Simulation summary

Crystal; Space group; Case; Functional; Remark; Result; measured
V2S3; R-3c, rhombohedral; (11-20) slab, 11.2 Å thick layer; r²SCAN; doubtful: the cells may be in different spin or electronic states, so their differences needn't come from the stated change; N(E) within ~0.2 eV of EF 0.439 states/eV per atom; -
ordered BaMg0.75Cd0.25; Im-3m, cubic; -; LDA; -; N(E) within ~0.4 eV of EF 0.940 states/eV per atom; -
Ni2AgSi; P4/mmm; -; r²SCAN; -; atomic volume 12.3 Å3/atom; -
MoW2Ge3Si3; Amm2, orthorhombic; -; HSE; doubtful: it includes the strain energy of another functional's geometry; ΔHf -0.20 eV per atom; -
ordered In0.25Ga0.25Al0.5Sb; I-4, tetragonal; Cd_{In}, sublattice concentration 1/5; r2SCAN+rVV10; doubtful; substitutional energy 0.67 eV; -
B4P3N; Imm2, orthorhombic; -; r2SCAN-L; doubtful: it includes the strain energy of another functional's geometry; mixing energy relative to BN and BP in the Fmm2 structure 176.2 meV/atom; -
Mo2Sb3; C2/m; -; r²SCAN; -; shortest interatomic distance 2.688 Å; -
Ti2WSi2; P4/mbm, tetragonal; neutral V_{Si}, simulation box of 30 atoms; r2SCAN+SOC; -; N(E) within ~0.4 eV of EF 0.446 states/eV per atom; -
LaZnSi; P63/mmc, hexagonal; -; GGA-PBEsol; -; B0 84 GPa; -
Al2TeSe4; I4/m, tetragonal; -; r²SCAN; -; "length of lattice vector a 7.686 Å; c lattice constant 6.365 Å"; -
Ru2RhAl3; P-3m1, trigonal; neutral V_{Ru}, 36-atom supercell, referenced to the pure elements; r2SCAN+D3(BJ)-ATM; -; E_f 1.62 eV; -
Ba2SrIn; P4/mmm; La substituting for Sr, 1 in 8; GGA-PBEsol; -; substitutional energy 1.05 eV; -
IrRhNi2Al4; -; (11-20) film, about 8 Å thick ({110} on the underlying cubic axes), with Ag for the outermost Al; N12; -; work function 4.43 eV; -
SrTaNO2; I4cm, tetragonal; -; r2SCAN0; -; "calculated largest eigenvalue gap in the neighborhood of the Fermi level 3.811 eV; calculated energy separation between the highest filled and lowest empty states 3.811 eV"; SrTaNO2 (alloy, I4/mcm): band gap 2.16 eV (diffuse reflectance)
Nb3Si2; P4/mbm; (100) surface, 16.8 Å film; r2SCAN+SOC; -; N(E) within ~0.2 eV of EF 0.594 states/eV per atom; -
Sr2Ag3Zn; Fmmm, orthorhombic; Ga_{Zn}, sublattice concentration 1/6; r²SCAN; -; "length of lattice vector a 8.371 Å; b lattice parameter 9.333 Å; c lattice constant 16.20 Å; average distance from the impurity site to the 3 nearest atoms 2.620 Å; ΔV/V (per-atom volumes) 0.056 %"; -
ordered W0.5Mo0.5S0.5Se1.5; Pm, monoclinic; -; PBEsol+DMFT; -; "maximum dynamically screened moment of a d shell in the paramagnetic state 0.000 μ_B; largest instantaneous d-electron local moment 1.738 μ_B"; -
Co7Pt6; R-3m, rhombohedral; -; GGA-PBEsol; -; "second-order elastic constant C13 170.6 GPa; second-order elastic constant C33 434.2 GPa; second-order elastic constant C44 48.51 GPa; maximum atom-resolved spin moment 1.884 μ_B; Poisson's ratio (Voigt–Reuss–Hill average) 0.373; longitudinal sound velocity vl (polycrystalline) 4.659 km s⁻¹"; -
Mo6PtNi; P4/mmm, tetragonal; vanadium incorporated on the molybdenum sublattice (next to 8 Mo and 4 Ni), sublattice concentration 1/24; HSE; -; N(E) within ~0.4 eV of EF 0.714 states/eV per atom; -
VSb2Se4; C2/m, monoclinic; neutral Vac_{Sb} (site 1 of 2), simulation box of 28 atoms; LDA; -; calculated energy separation between the highest filled and lowest empty states 0.000 eV; -
SrO4Cl2; -; sheet; HSE; -; ionization potential (IP) 5.80 eV; -
Ca2ScOsO6; P21/c; (010) surface, 5.6 Å film; r²SCAN; not the ground state; net magnetization 0.30 μB per atom; -
La3TiAlS7; P63, hexagonal; Br_{S} (site 3 of 3), sublattice concentration 1/14; MACE-MPA-0 (machine-learned potential); doubtful: it relaxed to a cell whose proportions differ from the given one's by over 8%; substitutional energy 0.53 eV; -
ScNi2Ge3; I4/mmm, tetragonal; -; HISS; -; calculated bandgap energy 0.00 eV; -